| crystal | space group | experiment | theory | remark | largest spin moment on one atom [μB] |
|---|---|---|---|---|---|
| 2H-BaMnO3 | P63/mmc | ordered moment 1.31 μB (for Mn, 1.7 K, neutron powder diffraction) | DFT-PBE | not the ground state | 2.814 |